First-principles data

We ran PBEsol on Sr₂TiPbO₆ (P4/mmm, tetragonal) and found that its conduction-band effective mass is 0.31 mₑ.

We ran GFN1-xTB (tight binding) on zinc-blende Sn₀.₅Ge₀.₅ and found that its polycrystalline shear modulus in the Voigt-Reuss-Hill approximation is 22.66 GPa, its Young's modulus (Voigt–Reuss–Hill average) is 60.91 GPa, its C11 is 86.38 GPa, its C12 is 54.31 GPa and its C44 is 28.57 GPa.

We ran PBEsol on a 2D sheet of RuOCl₂ and found that its vacuum work function is 5.76 eV.

Experiment gives NiSe (P63/mmc) a volume of 15.55 Å³/atom (diffraction). When NiSe (F-43m, cubic) is calculated with rev-vdW-DF2, the atomic volume is 18.7 A^3/atom.

As measured, GeO2 (P42/mnm) has a volume of 9.22 Å³/atom (diffraction). When rutile GeO₂ is calculated with LDA, the atomic volume is 9.1 A^3/atom.

We ran PBEsol on Li2CdPb (Fm-3m) (on the lattice of Li2CdSb) (remark: doubtful) and found that its avg. Fermi velocity vF is 10.63 10⁵ m/s.

We ran MACE-MPA-0+D3(BJ) (machine-learned potential) on Sn₂PbSiO₈ (C2, monoclinic) and found that its atomic volume is 13.8 A^3/atom.

We ran MACE-MPA-0 (machine-learned potential) on GaAlNP (P3m1, trigonal) and found that its atomic volume is 15.7 A^3/atom.

When SnZnS₂ (Pm, monoclinic) (uniaxial [100] strain of -1%) is calculated with r2SCAN+rVV10, the atomic volume is 25.3 A^3/atom.

When WC-type NbN (uniaxial [0001] strain of -1%) is calculated with MACE-MPA-0 (machine-learned potential), the softest optical mode frequency at q = 0 (negative if unstable) is 533.2 cm^-1.

We ran PBE on SnSi3CGe3 (Cm) (+1.5% uniaxial strain along [010]) and found that its atomic volume is 20.3 A^3/atom.

We ran r²SCAN on zinc-blende FeN (F-43m, cubic) (uniaxial [110] strain of -0.8%) and found that its electronic density of states near the Fermi level (within about 0.2 eV) is 0.538 states/eV per atom and its avg. Fermi velocity vF is 4.143 10⁵ m/s.

When Sn₆SiO₈ (P6₃mc, hexagonal) is calculated with r²SCAN (remark: doubtful: it includes the strain energy of another functional's geometry), the heat of formation is -1.71 eV atom⁻¹.

When t-HfO₂ (under biaxial strain of -3.6% in the (100) plane) is calculated with revPBE, the conduction-band effective mass is 0.79 mₑ.

We ran optB88-vdW on Zr2S2SeTe (P3m1) and found that its electronic density of states near the Fermi level (within about 0.2 eV) is 0.219 states/eV per atom.

We ran LDA on TaWCo₃Cu (R3m, rhombohedral) (under biaxial strain of +1% in the (0001) plane, other dimensions fixed) and found that its electronic density of states near the Fermi level (within about 0.2 eV) is 1.326 states/eV per atom, its energy relative to the unstrained structure is 4.819 meV/atom and its direction-averaged in-plane stress σip (positive for tension) is 6.429 GPa.

When ordered Si₂.₅Ge₀.₅C₂ (Cm, monoclinic) is calculated with PBEsol, the electronic density of states near the Fermi level (within about 0.2 eV) is 0.107 states/eV per atom.

We ran LDA on a 2D sheet of GeSe (uniaxially strained by +6% along a shortest lattice vector) and found that its electron affinity is 4.09 eV.

When ordered MnTe₀.₅Se₀.₅ (P3m1, trigonal) (magnetic ordering: ferromagnetic) is calculated with HSE03, the largest local spin magnetic moment μ_spin is 4.531 μ_B.

When ordered Ga₀.₇₅In₀.₂₅As (P-43m, cubic) is calculated with PET-OMAD-S (machine-learned potential), the polycrystalline shear modulus in the Voigt-Reuss-Hill approximation is 32.52 GPa, the Young's modulus (Voigt–Reuss–Hill average) is 82.47 GPa, the C11 is 87.73 GPa, the C12 is 45.06 GPa, the C44 is 43.13 GPa and the Poisson's ratio from the Hill-averaged bulk and shear moduli is 0.268.

We ran PBEsol+D3 on CdZnSSe (P3m1) (+1.5% biaxial strain in the (0001) plane) and found that its conduction-band effective mass is 0.10 mₑ.

We ran PET-OMAD-S (machine-learned potential) on InGa₅SbAs₅ (P3m1, trigonal) and found that its softest optical mode frequency at q = 0 (negative if unstable) is 28.17 cm^-1.

We ran PBEsol on Tl₂TaNbS₅O (Pmmm, orthorhombic) and found that its atomic volume is 20.8 A^3/atom.

When VTaSi2 (Cmmm) is calculated with PBEsol (remark: doubtful), the electronic density of states near the Fermi level (within about 0.2 eV) is 0.594 states/eV per atom.

When ZrZn₃ (Pm-3m, cubic) is calculated with PBE, the softest optical mode frequency at q = 0 (negative if unstable) is 111.5 cm^-1.

We ran r²SCAN on a 2D sheet of ZrBr₂ and found that its calculated band gap Eg is 0.72 eV.

We ran PBEsol on SnWO₅ (I4mm, tetragonal) and found that its calculated band gap Eg is 2.19 eV.

When ordered Sr₀.₅Ba₀.₅F₂ (P4/mmm, tetragonal) is calculated with PBE, the softest optical mode frequency at q = 0 (negative if unstable) is 102.2 cm^-1, the ⟨ε∞⟩ is 2.276, the polarization-averaged long-wavelength refractive index is 1.509 and the birefringence (ne − no) is 0.003.

When ordered Sn₀.₂Si₀.₈C (R3m, rhombohedral) is calculated with GFN1-xTB (tight binding), the hole conductivity effective mass (directional harmonic mean) is 1.028 mₑ.

We ran EAM (force field) on Ru (under biaxial strain of +2.25% in the (10-10) plane) and found that its energy relative to the unstrained structure is 13.24 meV/atom and its direction-averaged in-plane stress σip (positive for tension) is 8.712 GPa.

We ran PBE+D3(BJ) on ScInTe₃ (P3m1, trigonal) and found that its calculated band gap Eg is 0.28 eV.

When NbTi₂SnO₈ (Imm2, orthorhombic) is calculated with WC, the net spin moment is 0.00 μB/atom.